Computed values

1. Co3Pd in P-3m1: MEAM (force field) C44 75.88 GPa
2. TiW2MoSi8 in Cmmm: DFT (PBE) theoretical band gap 0.0 eV
3. rutile stannic oxide: DFT (PBEsol) hole conductivity effective mass (directional harmonic mean) 1.441 m_e
4. SbAsF6 in Pm, +1.8% shear strain between [100] and [010]: PBE+D3(BJ) m_e* 1.60 m_e
5. ordered Ga0.4Al0.6As0.8P0.2 in R3m: SevenNet-0 (machine-learned potential) C44 28.85 GPa
6. TiCoCu2 in P4mm, under biaxial strain of +1% in the (001) plane: MACE-MPA-0 (machine-learned potential) total energy per atom referenced to zero strain 1.639 meV per atom, ⟨σ_∥⟩ (tension positive) 2.084 GPa
7. Al3NP2 in P3m1: DFT-LDA average volume per atom 16 Å^3/atom
8. ZnTe in P63mc: Stillinger-Weber (force field) average volume per atom 28 Å^3/atom [measured: ZnTe (F-43m): volume 28.22 Å³/atom (diffraction)]
9. RbZnCO3F in P-6m2, at the lattice parameters of KZnCO3F: r2SCAN meta-GGA mean nearest-neighbour distance 1.679 Å, average distance from the Rb site to its 9 nearest neighbors 2.681 Å
10. AlB3N3As in Pmm2: PBE+D3(BJ) cell length a 2.728 Å, cell length b 6.276 Å, length of lattice vector c 6.188 Å, crystal density 2.764 g cm⁻³, mean nearest-neighbour distance 1.490 Å
11. wurtzite MgTe in P63mc: DFT (PBE) static dielectric constant κ 8 [measured: static permittivity 6.1 (β, wurtzite)]
12. ordered ScIn0.5Ga0.5O3 in R3, under biaxial strain of +1% in the (0001) plane: r2SCAN meta-GGA m_e* 0.43 m_e
13. Y4Sb2Se3 in P-43m: r2SCAN meta-GGA (remark: doubtful: the gap is so narrow that the bands may be inverted) hole conductivity effective mass (directional harmonic mean) 0.150 m_e
14. Ta2Nb2AsP3 in Cm, -2.4% biaxial strain in the (010) plane: DFT (PBEsol) cell length a 11.56 Å, cell length b 3.408 Å, length of lattice vector c 6.548 Å, crystal density 9.609 g cm⁻³, mean nearest-neighbour distance 2.501 Å, shortest Nb–neighbor distance in the first coordination shell 2.481 Å
15. ordered Ta0.5Nb0.5P2 in Cm, uniaxial strain ∥ [100]: +1.2%: AM05 total energy per atom referenced to zero strain 2.350 meV per atom, tension-positive uniaxial stress 4.124 GPa
16. ZrTa2C3 in C2/c: DFT (PBEsol) (remark: doubtful: it includes the strain energy of another functional's geometry) energy relative to the ordered Immm structure -0.385 meV per atom